At the PET-MAD-S 1.6+D3(BJ) (machine-learned potential) level, ordered AuBr0.5I0.5 (P-42_1m) (uniaxially strained by +0.5% along [110]) shows a frequency of the lowest Γ-point optical mode (negative values denote imaginary frequencies) of 21.43 cm⁻¹.
At the PBEsol level, L12 Ni3Pd (Pm-3m) shows an electronic DOS in a window of about ±0.2 eV centered on the Fermi energy of 1.650 states/eV per atom, a spin polarization P close to the Fermi level of -80.12 % and a largest local spin magnetic moment μ_spin of 0.703 μB.
According to WC, TiRu2 intermetallic (Fd-3m) (at the lattice parameters of TiCo2) has an electronic DOS in a window of about ±0.2 eV centered on the Fermi energy of 0.956 states/eV per atom.
According to PET-OMAD-S (machine-learned potential), calcite-type CdCO3 has a K0 of 100 GPa. In the lab, CdCO3 (R-3c) shows a bulk modulus of 98 GPa (powder, 295 K, X-ray P-V data to 7.3 GPa).
At the PBEsol level, potassium sodium cadmium telluride (KNaCdTe2) (I-4m2) (remark: doubtful) shows a static dielectric constant κ of 17.
At the GW (G₀W₀@r²SCAN) level, silver tin cadmium chloride (Ag2SnCdCl6) (R3) shows a calculated minimum direct band gap of 4.566 eV.
At the GLLB-SC level, Cd2HgS2Se (I-4m2) shows a CBM effective mass of 0.09 m₀.
At the PBEsol level, NaH3N3C3O3Cl (R3m) (remark: without LO-TO splitting) shows a top zone-centre optical mode of 3120 cm⁻¹.
According to HSE06+BSE, fergusonite TaLuO4 (C2/c) (biaxial ε∥ = -1.6%, (001) plane) (remark: doubtful) has an EB of the lowest-lying direct exciton of 0.735 eV, a lowest bright exciton energy of 5.240 eV and a real part of the complex refractive index at 589 nm with excitonic effects of 2.198.
At the PBEsol level, ordered HfGeSe0.5S0.5 (P4mm) shows a polycrystalline shear modulus in the Voigt-Reuss-Hill approximation of 83.00 GPa, a VRH-averaged elastic modulus E of 205.4 GPa, a C11 of 225.4 GPa, a C12 of 86.81 GPa, a C13 of 79.84 GPa and a C33 of 230.5 GPa.
According to r²SCAN+rVV10, LaTiPt2Zn intermetallic (I-4m2) has an electronic DOS in a window of about ±0.2 eV centered on the Fermi energy of 1.003 states/eV per atom.
At the r2SCAN level, InPO4 (Cmcm) (at the lattice parameters of BiPO4) shows a frequency of the lowest Γ-point optical mode (negative values denote imaginary frequencies) of -64.62 cm⁻¹, an average high-frequency dielectric constant of 3.578 and a polarization-averaged long-wavelength refractive index of 1.892. In the lab, unstrained InPO4 (orthorhombic, Cmcm) shows a refractive index of 1.608 (least principal value).
At the HSE06 level, ordered In1.5Ga0.5Ge2O7 (R-3m) (remark: doubtful: the cell and its end members may not have kept one structure) shows a mixing energy relative to In2Ge2O7 and Ga2Ge2O7 in the Fd-3m structure of -5.839 meV atom⁻¹.
According to HISS, vanadium nickel silicide (VNi2Si3) (P-4m2) has a calculated band gap Eg of 0.0 eV.
According to PET-OMat-S (machine-learned potential), sodium gold chloride (Na2AuCl) (Fm-3m) has a frequency of the lowest Γ-point optical mode (negative values denote imaginary frequencies) of 68.68 cm⁻¹.
At the LDA level, FePdPt2 intermetallic (P4/mmm) (uniaxially strained by -1.5% along [110]) shows a magnetic moment of 1.0 μB per atom.
At the r2SCAN level, NbWCr2 (Fm-3m) shows a C44 of 75.51 GPa, a Poisson's ratio (Hill) of 0.327, an aggregate compressional wave velocity VP of 5.947 km s⁻¹, an aggregate shear-wave velocity VS of 3.018 km s⁻¹ and a Debye temperature from elastic constants of 416.9 K.
According to HSE06, rubidium scandium chloride (Rb3ScCl6) (R-3) has a crystal density of 2.517 g/cc, a nearest-neighbor distance averaged over all atoms of 2.739 Å, a cell parameter a of 7.992 Å, a lattice parameter c of 18.39 Å and an average distance d_avg from Rb to the 6 nearest atoms of 3.340 Å.
At the PBEsol level, Fe7Ga (Fm-3m) (remark: doubtful: the cell isn't fully relaxed) shows an electronic DOS in a window of about ±0.2 eV centered on the Fermi energy of 1.431 states/eV per atom, a spin polarization P close to the Fermi level of 14.74 %, a polycrystalline shear modulus in the Voigt-Reuss-Hill approximation of 65.95 GPa, a VRH-averaged elastic modulus E of 155.5 GPa, a C11 of 121.5 GPa and a C12 of 60.22 GPa.
According to SG4, CdAg2GeSeTe3 (Cm) (uniaxially strained by -1% along [100]) has a frequency of the lowest Γ-point optical mode (negative values denote imaginary frequencies) of 22.42 cm⁻¹.
At the r²SCAN-L level, MgHgZn2Te4 (R3m) shows a directionally averaged hole effective mass (harmonic mean) of 0.253 m₀.
At the r2SCAN level, InGaAl2N4 (Amm2) (-1.5% biaxial strain in the (001) plane, other dimensions held) shows a calculated minimum direct band gap of 2.259 eV.
According to rev-vdW-DF2, ZrAuGe2 (P4/nmm) has a frequency of the lowest Γ-point optical mode (negative values denote imaginary frequencies) of 42.17 cm⁻¹.
According to r2SCAN, Hf3Rh6Zn2Ga (Immm) (remark: without LO-TO splitting) has a top zone-centre optical mode of 204 cm⁻¹.